Computed values

ordered Mg0.25Hg0.75S (R3m, #160), +0.8% isotropic strain within the (0001) plane; HSE06; theoretical bandgap 0.93 eV
BaCu2Si (Pmmn, #59); r2SCAN; theoretical bandgap 0.00 eV
Lu6UO12 (R-3); HSE06; theoretical bandgap 3.63 eV
Mg4SSe3 (Amm2); LDA; theoretical bandgap 2.42 eV
ordered Mg0.5Zn0.5Te (Pmn21, #31); LAK; theoretical bandgap 2.51 eV
In2AlPAs2 (Pm, #6), ε_[001] = +2%, uniaxial; LAK; theoretical bandgap 1.20 eV
CdRh2Se4 (C2/m, #12); PBEsol; theoretical bandgap 0.00 eV
Ca2MgSi2S7 (P-421m); HSE06; theoretical bandgap 4.15 eV
Cu4Cd2HfSnS8 (Amm2, #38), ε_[100] = -0.8%, uniaxial; PBEsol; theoretical bandgap 0.41 eV
Pb2Hf2ZrO8 (C2/m, #12), at p = 15 GPa; r2SCAN; theoretical bandgap 3.48 eV
CrNi2Ga (P4/mmm, #123); PBEsol+DMFT; theoretical bandgap 0.00 eV
NbMnPtAl (F-43m, #216); HSE06; theoretical bandgap 0.00 eV
Ga6AlP6As (R3m, #160), at p = 3 GPa; HSE06; theoretical bandgap 1.94 eV
Na2ScSbSe2S2 (P2/m, #10); optPBE-vdW; theoretical bandgap 1.32 eV
RbLaSe2 (R-3m, #166); r2SCAN; theoretical bandgap 2.66 eV
BaMgIn3 (I-4m2, #119), at p = 3 GPa; HSEsol; theoretical bandgap 0.00 eV
Ba2AuCuAs2 (P-6m2, #187), at p = 6 GPa; r2SCAN; theoretical bandgap 0.00 eV
Ag4Tl4S6TeSe (P1, #1); MS0; theoretical bandgap 0.00 eV
NbS (I41md); HSE12s; theoretical bandgap 0.00 eV
MnCoC2 (Amm2, #38), at p = 6 GPa; HSE06; theoretical bandgap 0.00 eV
In5AlP4Bi2 (P3m1); r2SCAN+SOC; theoretical bandgap 0.00 eV
CuGaO2 (Pna21, #33), ε_[001] = -0.8%, uniaxial; CAM-B3LYP; theoretical bandgap 4.46 eV; vs lab value: unstrained CuGaO2 (Pna21): band gap = 1.47 eV (powder, diffuse reflectance absorption edge)
La2HfRh4Sn3 (P-4m2, #115); r2SCAN; theoretical bandgap 0.00 eV
SrRuTeO6 (P-31m, #162); HSE06; theoretical bandgap 0.00 eV
Hf4ZrSSe9 (P3m1, #156); sX-LDA; theoretical bandgap 0.76 eV
Sc2CuAlO5 (P3m1, #156), lattice parameters set to Sc2CuGaO5 values; r2SCAN+rVV10; theoretical bandgap 0.27 eV
ScPtCuSn (F-43m, #216); HSE06; theoretical bandgap 0.00 eV
C4H8N3O4P (P1, #1), at p = 1.5 GPa; HSE06+D3; theoretical bandgap 4.57 eV
CuCoSnSe4 (Imma, #74); HSEsol; theoretical bandgap 0.67 eV
FeNiTi2O6 (R3, #146); HSE06; theoretical bandgap 1.94 eV
CeRu2As2 (I4/mmm); OFR2; theoretical bandgap 0.00 eV
In3Se2S (P3m1, #156); HSE06+D3(BJ); theoretical bandgap 1.26 eV